DFT results

Formula & Space group & Case & Functional & Remark & Result & experimental value \\
\hline
Cu2InAlSe4 & P-3m1 & uniaxial strain ∥ [11-20]: +2.25%, transverse dimensions constant & GLLB-SC & - & calculated smallest valence-to-conduction band gap at the same k-point 1.519 eV & - \\
beta-SiC & - & (001) biaxial strain, ε = +0.5% & GGA-PBEsol & - & ε(0) 10 & unstrained SiC (F-43m): static permittivity 9.72 \\
PbZnSeTe & R3m & - & GGA-PBEsol & - & lowest zone-centre optic mode frequency (negative when imaginary) 22.79 cm-1; ε∞ (isotropic average) 9.172; static refractive index n(0) averaged over directions 3.029 & - \\
defect stannite ZnIn2Se4 & I-42m & - & PET-OMAD-S (machine-learned potential) & - & volume per atom 27 Å³ per atom & ZnIn2Se4 (I-4): volume 26.60 Å³/atom (diffraction) \\
hexagonal ErSi2 & - & (0001) biaxial strain, ε = -2% & GGA-PBEsol & doubtful & DOS near EF (about ±0.2 eV) 2.161 states/eV per atom; average band velocity magnitude at EF 0.991 10⁵ m/s; spin polarization near EF -84.49 %; E_strained − E_unstrained -22.17 meV/atom & - \\
PbCd2Se3 & Imm2 & - & PW91 & - & calculated smallest valence-to-conduction band gap at the same k-point 1.662 eV & - \\
V2WP3 & P-62c & - & PET-OMAD-S (machine-learned potential) & - & K0 200 GPa & - \\
HfNbCN & P-6m2 & - & PET-OMAD-S (machine-learned potential) & - & E_form -1.0 eV/atom & - \\